{"formula": "CoPd3Se4", "sg": "P42/m", "xc": "r²SCAN", "average volume per atom [Å³/atom]": 19.5}
{"formula": "Cu3AlTe4", "sg": "I-42m", "xc": "BEEF-vdW", "average volume per atom [Å³/atom]": 27.6}
{"formula": "ZnSiO2", "sg": "P-6m2", "xc": "r²SCAN", "average volume per atom [Å³/atom]": 15.3}
{"formula": "Hg5ZnP2O", "sg": "I212121", "case": "ISPIN = 1", "xc": "r2SCAN+rVV10", "average volume per atom [Å³/atom]": 25.7}
{"formula": "Fe9Sn", "sg": "C2/m", "xc": "r²SCAN", "average volume per atom [Å³/atom]": 12.5}
{"formula": "AlGeAsO4", "sg": "P-1", "case": "ISPIN = 1", "xc": "r2SCAN+rVV10", "average volume per atom [Å³/atom]": 12.2}
{"formula": "Y3NiHfN5", "sg": "P-1", "xc": "r²SCAN", "average volume per atom [Å³/atom]": 12.7}
{"formula": "Ca3NbO5", "sg": "P1", "xc": "r²SCAN", "average volume per atom [Å³/atom]": 13.0}
{"formula": "Ti5Fe2C5Sb", "sg": "P4/mmm", "xc": "PBEsol", "average volume per atom [Å³/atom]": 10.8}
{"formula": "Chevrel-phase CoMo3S4", "sg": "P-1", "xc": "PBEsol", "average volume per atom [Å³/atom]": 15.9}
{"formula": "Te2S", "sg": "P21", "xc": "r2SCAN+rVV10", "average volume per atom [Å³/atom]": 32.0}
{"formula": "YCuOSe", "sg": "P4/nmm", "xc": "r²SCAN", "average volume per atom [Å³/atom]": 16.4}
{"formula": "boron orthophosphate", "sg": "F-43m", "xc": "HSE06", "average volume per atom [Å³/atom]": 13.2, "experiment": "BPO4 (P3121): volume 9.48 Å³/atom (diffraction)"}
{"formula": "tungsten sesquioxide", "sg": "R-3c", "xc": "r2SCAN+U", "average volume per atom [Å³/atom]": 11.7}
{"formula": "Ga4Se3S", "sg": "P3m1", "xc": "r2SCAN+rVV10", "average volume per atom [Å³/atom]": 23.7}
{"formula": "Mg12Cd2Zn4Ni3O21", "sg": "P-3m1", "xc": "r2SCAN+U", "average volume per atom [Å³/atom]": 9.7}